First-principles data

trigonal SrCd2Cl6 [No. 162] | G0W0 with the Bethe-Salpeter equation (from r2SCAN) (remark: estimated for the indirect exciton, with the direct one at 5.96 eV) | calculated optical gap E_opt from G_0W_0 plus the Bethe-Salpeter equation 5.68 eV
triclinic Na6ZnZr3Si2O8(PO4)4 [No. 1] | G0W0 with the Bethe-Salpeter equation (from r2SCAN) | calculated optical gap E_opt from G_0W_0 plus the Bethe-Salpeter equation 6.13 eV | lowest G₀W₀-BSE excitation energy at Q = 0 6.16 eV | calculated exciton binding energy E_b accounted for in the optical band gap 1.53 eV
cubic spinel zinc gallate | G0W0 with the Bethe-Salpeter equation (from r2SCAN) (remark: estimated for the indirect exciton, with the direct one at 5.08 eV) | calculated optical gap E_opt from G_0W_0 plus the Bethe-Salpeter equation 4.82 eV
TiSn2O4 [P42/mbc] | G0W0 with the Wannier-Mott model (from r2SCAN) (remark: with the binding by the Wannier-Mott model) | calculated optical gap E_opt from G_0W_0 plus the Bethe-Salpeter equation 2.28 eV | lowest G₀W₀-BSE excitation energy at Q = 0 2.31 eV; vs experiment: optical gap = 1.5 eV (roughly, the onset of the photovoltage, at an unstated temperature, by surface photovoltage spectroscopy, on a powder)
monoclinic Cd2Sn2AsP3 [No. 5] | G0W0 with the Wannier-Mott model (from r2SCAN) (remark: with the binding by the Wannier-Mott model) | calculated optical gap E_opt from G_0W_0 plus the Bethe-Salpeter equation 0.93 eV | lowest G₀W₀-BSE excitation energy at Q = 0 0.93 eV
rutile SnO2 [P42/mnm] | G0W0 with the Wannier-Mott model (from r2SCAN) (remark: with the binding by the Wannier-Mott model) | calculated optical gap E_opt from G_0W_0 plus the Bethe-Salpeter equation 3.26 eV | lowest G₀W₀-BSE excitation energy at Q = 0 3.26 eV; vs experiment: band gap = 3.7 eV (rutile)
triclinic SbPO2F6 [No. 2] | G0W0 with the Bethe-Salpeter equation (from r2SCAN) | calculated optical gap E_opt from G_0W_0 plus the Bethe-Salpeter equation 6.93 eV | lowest G₀W₀-BSE excitation energy at Q = 0 6.97 eV | calculated exciton binding energy E_b accounted for in the optical band gap 2.45 eV
Ruddlesden-Popper Ba2ZrO4 [I4/mmm] | G0W0 with the Bethe-Salpeter equation (from r2SCAN) (remark: estimated for the indirect exciton, with the direct one at 4.91 eV) | calculated optical gap E_opt from G_0W_0 plus the Bethe-Salpeter equation 4.74 eV
orthorhombic PrHf2F11 [No. 72] | G0W0 with the Bethe-Salpeter equation (from r2SCAN) (remark: 4f levels left out) | calculated optical gap E_opt from G_0W_0 plus the Bethe-Salpeter equation 8.98 eV | lowest G₀W₀-BSE excitation energy at Q = 0 9.07 eV | calculated exciton binding energy E_b accounted for in the optical band gap 2.23 eV
hexagonal Al4SiC4 | G0W0 with the Wannier-Mott model (from r2SCAN) (remark: estimated for the indirect exciton, with the direct one at 2.85 eV, and with the binding by the Wannier-Mott model) | calculated optical gap E_opt from G_0W_0 plus the Bethe-Salpeter equation 2.14 eV; vs experiment: band gap = 2.5 eV (hexagonal wurtzite-type Al4SiC4, phase modulated spectroscopic ellipsometry)
monoclinic wolframite scandium niobate | G0W0 with the Bethe-Salpeter equation (from r2SCAN) | calculated optical gap E_opt from G_0W_0 plus the Bethe-Salpeter equation 4.68 eV | lowest G₀W₀-BSE excitation energy at Q = 0 4.72 eV | calculated exciton binding energy E_b accounted for in the optical band gap 0.80 eV; vs experiment: optical gap = 4.8 eV (from a fit with excitons, not a Tauc plot, at room temperature, by diffuse reflectance, on a powder)
monoclinic C6H8N4S [No. 14] | G0W0 with the Bethe-Salpeter equation (from r2SCAN) | calculated optical gap E_opt from G_0W_0 plus the Bethe-Salpeter equation 3.70 eV | lowest G₀W₀-BSE excitation energy at Q = 0 3.71 eV | calculated exciton binding energy E_b accounted for in the optical band gap 1.38 eV